When CdGaSbSe [R3m, #160] is calculated with r²SCAN, the elastic constant C13 is 30.01 GPa, the elastic constant C33 is 102.7 GPa, the elastic constant C44 is 20.53 GPa, the Poisson's ratio (Hill average) is 0.295, the longitudinal speed of sound in a polycrystal is 3.930 km/s and the transverse speed of sound in a polycrystal is 2.120 km/s.

We ran PET-OMat-S (machine-learned potential) on cobalt sulfarsenide (CoAsS) [P2_13, #198] and found that its energy relative to the Pca21 structure is 6.47 meV/atom.

We ran GGA-PBEsol on Ti3MoGa2 [Cmmm] and found that its bulk modulus is 151 GPa.

We ran GGA-PBEsol on alpha-cristobalite silica [P4_12_12, #92] and found that its lowest optical phonon at the zone centre (negative if imaginary) is 45.18 cm⁻¹, its mean electronic relative permittivity is 2.254, its long-wavelength refractive index (mean over directions) is 1.501 and its birefringence (extraordinary less ordinary index) is -0.004. In the lab, SiO2 (P41212) shows an electronic permittivity of 2.2 (along c), a refractive index of 1.484 (α-cristobalite, at 589.2 nm) and a size of the birefringence of 0.003 (α-cristobalite, single crystal, average value for the natural mineral).